DFT results

Task: estimate the MACE-MPA-0 (machine-learned potential) result for Al3GaSc2N6 (C2/m).
Answer: volume 10 Å³/atom

Q: What does GGA-PBEsol give for a freestanding sheet of Mo2WS4Se2?
A: The lattice constant a is 3.185 Å, the lattice constant b is 16.51 Å, the mean distance to the nearest neighbour is 2.417 Å, the height between the outermost atoms is 3.462 Å and the mean distance from Se to its 3 nearest neighbours is 2.520 Å.

Q: What does DFT-LDA give for a sulfur substitutional on nitrogen (S_N) in AlTi2N (P63/mmc) (sublattice concentration 1/8)?
A: The density of states within about 0.4 eV of the Fermi level is 0.456 states/eV per atom.

Q: What does r²SCAN+rVV10 give for the ordered Mg0.5Zn0.5O(010) surface (Pmc21) (22.4 Å thin film)?
A: The ionization energy is 5.2 eV.

Q: What does GGA-PBEsol give for the ordered Hf0.5Zr0.5O2(001) surface (P21/c) (8.1 Å thin film)?
A: The calculated smallest direct gap is 3.318 eV.

When bulk SiO2 (quartz, P3121) is measured, the band gap is 9.0 eV (approximate).
Task: estimate the GGA-PBE result for the (0001) face of low quartz (silicon(IV) oxide) (7.3 Å thin film).
Answer: calculated band gap 3.7 eV

Q: What does MACE-MPA-0 (machine-learned potential) give for Pd3PtGe2Si2 (Pm)?
A: The energy of formation is -0.5 eV/atom.

Q: What does PBE+D3(BJ) give for a freestanding sheet of SnTiSe4 (C2/m) (1L)?
A: The energy of formation is -0.6 eV/atom.

Q: What does GGA-PBE give for the (10-10) surface of MgCdSe2 (P63mc) (3.7 Å film)?
A: The calculated band gap is 2.2 eV.

Task: estimate the GGA-PBE result for the 2H-copper aluminum dioxide(11-20) surface (5.8 Å thin film).
Answer: surface energy 1.2 J/m2

Task: estimate the DFT-LDA result for the ordered W0.6Mo0.4(100) surface (C2/m) (19.2 Å thin film).
Answer: mean distance to the nearest neighbour 2.642 Å, distance between the film's outermost nuclei 17.56 Å and shortest distance between two atoms 2.523 Å

Task: estimate the GGA-PBEsol result for the AlGaNP(11-20) surface (P3m1) (5.3 Å thin film).
Answer: surface energy 0.7 J/m2

Task: estimate the GGA-PBE result for the Al2GaSb3(11-20) surface (P3m1) (8.7 Å thin film).
Answer: electron affinity 4.1 eV

Q: What does WC give for NiCo2Pt4Fe (P-4m2) (remark: doubtful: it includes the strain energy of another functional's geometry)?
A: The energy of mixing from FePt4Ni3 and FePt4Co3 in the P-4m2 structure is -1.665 meV/atom.

Task: estimate the HSE result for ScGe2SbS5 (P3m1).
Answer: calculated smallest direct gap 1.076 eV

Task: estimate the GGA-PBEsol result for the rutile vanadium(IV) oxide(100) surface (9.1 Å thin film).
Answer: density of states within about 0.2 eV of the Fermi level 0.421 states/eV per atom, spin polarisation near the Fermi level 87.97 % and largest spin moment on one atom 0.968 μB

Q: What does PET-MAD-S 1.6 (machine-learned potential) give for VTiSi4 (C2/m)?
A: The volume is 13 Å³/atom.

Q: What does GGA-PBEsol give for AlGaAsP (I212121)?
A: The highest zone-centre vibration of the computed cell is 428.6 cm⁻¹ and the energy of mixing from GaAlP2 and GaAlAs2 in the P-4m2 structure is 3.269 meV/atom.

In the lab, FePt (P4/mmm) shows an ordered moment of 2.8 μB (for Fe, by neutron diffraction, on a bulk sample).
Q: What does GGA-PBEsol give for L10 FePt (P4/mmm)?
A: The density of states within about 0.2 eV of the Fermi level is 0.642 states/eV per atom, the mean Fermi velocity is 5.172 10⁵ m/s, the spin polarisation near the Fermi level is -35.56 % and the largest spin moment on one atom is 2.841 μB.

Task: estimate the vdW-DF-C09 result for a sheet of YCl (R-3m) (2 layers).
Answer: cleavage energy 0.4 J/m2

Task: estimate the PW91 result for the gamma-lithium aluminium oxide(001) surface (7.9 Å thin film) (remark: doubtful: it includes the strain energy of another functional's geometry).
Answer: surface energy 1.7 J/m2

Q: What does GGA-PBEsol give for HfNbS4 (P2/m)?
A: The density of states within about 0.2 eV of the Fermi level is 0.376 states/eV per atom.

In the lab, Pt5La (P6/mmm) shows a band gap of 0 eV (CaCu5 type, a metal, no gap).
Task: estimate the SCAN result for Pt5La (P6/mmm).
Answer: calculated band gap 0.0 eV

Q: What does vdW-DF-cx give for the Cu2Ni(010) surface (Immm) (7.0 Å thin film)?
A: The work function is 4.6 eV.